1. tetragonal lead tin fluoride: HSE06@PBE calculated lowest direct band-gap energy E_dir 4.255 eV [observed: PbSnF4 (fluorite, Fm-3m): band gap 3.5 eV (quenched to room temperature)]
2. ordered W₀.₅Mo₀.₅Se₂ (space group Pmmn), under uniaxial strain of -0.5% in the [010] direction: GFN1-xTB (tight binding) calculated lowest direct band-gap energy E_dir 1.366 eV [observed: unstrained W0.5Mo0.5Se2 (alloy, P63/mmc): smallest direct gap 1.56 eV (optical absorption at room temperature)]
3. ordered Ga₀.₂₅Al₀.₇₅N (space group P3m1): mBJ calculated lowest direct band-gap energy E_dir 4.390 eV [observed: Ga0.25Al0.75N (alloy, wurtzite, P63mc): band gap 5.25 eV (film, 300 K, deep-UV photoluminescence)]
4. Mn₂HfTiO₆ (space group R3): DFT-LDA calculated lowest direct band-gap energy E_dir 1.312 eV
5. pyrochlore lanthanum dititanate (space group Fd3̄m), (110) in-plane biaxial strain of +3%, no out-of-plane cell relaxation: DFT (PBEsol) calculated lowest direct band-gap energy E_dir 2.694 eV [observed: unstrained La2Ti2O7 (monoclinic perovskite, P21): band gap 3.8 eV]
6. Cu₂WS₂Se₂ (space group Fmm2): HSEsol calculated lowest direct band-gap energy E_dir 2.079 eV
7. SnSi₅C₆ (space group R3): DFT (PBEsol) calculated lowest direct band-gap energy E_dir 2.498 eV
8. ZnTiBi₂ (space group P3m1), (0001) in-plane biaxial strain of +2.4%, no out-of-plane cell relaxation: DFT (PBE) calculated lowest direct band-gap energy E_dir 0.732 eV
9. zinc-blende gallium phosphide: PBE0 calculated lowest direct band-gap energy E_dir 3.099 eV [observed: smallest direct gap 2.9 eV (0 K)]
10. Ge2SSe (space group Pmn21), -1% uniaxial strain along [100]: HSE06@PBE calculated lowest direct band-gap energy E_dir 1.680 eV [observed: unstrained Ge2SSe (alloy, Pnma): smallest direct gap 1.38 eV (polarised absorption and photoreflectance)]
11. Al₃As₂Sb (space group P3m1), under uniaxial strain of -0.75% in the [0001] direction: r²SCAN+D3(BJ) calculated lowest direct band-gap energy E_dir 1.333 eV
12. Ga₃AlP₃Sb (space group Pmm2): HSEsol calculated lowest direct band-gap energy E_dir 1.424 eV
13. Sc₂InN₃ (space group Immm), sheared by +2.25% between the [100] and [010] axes: HSE06 hybrid DFT calculated lowest direct band-gap energy E_dir 2.877 eV
14. CsNaGe₂Br₆ (space group Pm): r²SCAN+D3(BJ) calculated lowest direct band-gap energy E_dir 3.451 eV
15. GaAl4Sb5 (space group I-4): RPBE calculated lowest direct band-gap energy E_dir 1.042 eV [observed: Al0.8Ga0.2Sb (alloy, F-43m): band gap 1.49 eV (300 K, cast ingot, p-type 8.6e17 to 2.8e18 cm-3, optical)]
16. ordered Si₀.₅Sn₀.₅ (space group P3m1): HSE06@PBE calculated lowest direct band-gap energy E_dir 0.712 eV
17. selenium disulfide (space group C2), (010)-plane biaxial strain: -1%: GW (G0W0 from PBE) calculated lowest direct band-gap energy E_dir 2.529 eV
18. InGa₂AlO₆ (space group Cm), under uniaxial strain of +3% in the [010] direction: HSE06@PBE calculated lowest direct band-gap energy E_dir 3.930 eV
19. gray selenium: DFT-LDA (remark: doubtful: it relaxed to a cell whose proportions differ from the given one's by over 8%) calculated lowest direct band-gap energy E_dir 0.238 eV [observed: smallest direct gap 1.95 eV (at an unstated temperature)]
20. ordered Al₀.₅In₀.₅N (space group P4̄m2), lattice parameters set to ScInN₂ values: GW (G0W0 from PBEsol) calculated lowest direct band-gap energy E_dir 0.979 eV [observed: Al0.5In0.5N (alloy, wurtzite, P63mc): optical gap 2.56 eV (film, sputtered on sapphire, degenerate n-type 10^20-10^21 cm-3, Burstein-Moss shifted)]
21. Mg2ZnO3 (space group P-6m2), -1.2% uniaxial strain along [1-100]: HSE06@PBE calculated lowest direct band-gap energy E_dir 4.012 eV
22. paratellurite (tellurium dioxide), (001)-plane biaxial strain: +1.6%: DFT (PBEsol) calculated lowest direct band-gap energy E_dir 2.740 eV [observed: unstrained TeO2 (alpha-TeO2 (paratellurite), P41212): smallest direct gap 3.79 eV (powder, diffuse reflectance spectroscopy)]
23. YAl₃O₆ (space group R3), lattice parameters set to ScAl₃O₆ values: DFT-LDA calculated lowest direct band-gap energy E_dir 5.609 eV
24. ordered MoS₁.₅Se₀.₅ (space group P3m1): HSE06@PBE calculated lowest direct band-gap energy E_dir 1.879 eV
25. LuScTa₂O₈ (space group P2): HSE06 hybrid DFT calculated lowest direct band-gap energy E_dir 5.697 eV
26. 2H-tungsten diselenide: revPBE+SOC calculated lowest direct band-gap energy E_dir 1.272 eV [observed: smallest direct gap 1.71 eV (2H, 77 K, A exciton transition energy, exciton binding not added)]
27. low quartz (silica), (0001) in-plane biaxial strain of +3.6%, no out-of-plane cell relaxation: DFT (PBEsol) calculated lowest direct band-gap energy E_dir 5.848 eV [observed: unstrained SiO2 (P42/mnm): optical gap 8.75 eV (single crystal, 290 K, optical absorption threshold)]
28. ZnSnO3 (space group P2/c), -1% biaxial strain in the (001) plane: HSEsol calculated lowest direct band-gap energy E_dir 0.805 eV [observed: unstrained ZnSnO3 (R-3): optical gap 3.7 eV (at an unstated temperature, by optical absorption)]
29. elpasolite Na₂LiAlH₆, under uniaxial strain of -1% in the [110] direction: DFT (PBE) calculated lowest direct band-gap energy E_dir 2.905 eV
30. ordered Ge₀.₃Si₀.₇ (space group Cm), under uniaxial strain of -0.8% in the [010] direction: HSE06@PBE calculated lowest direct band-gap energy E_dir 1.337 eV
31. ordered Ge₀.₄Si₀.₆ (space group R3̄m): HSE06 hybrid DFT calculated lowest direct band-gap energy E_dir 1.500 eV
32. potassium hexabromostannate (space group P2₁/c): DFT (PBE) calculated lowest direct band-gap energy E_dir 1.809 eV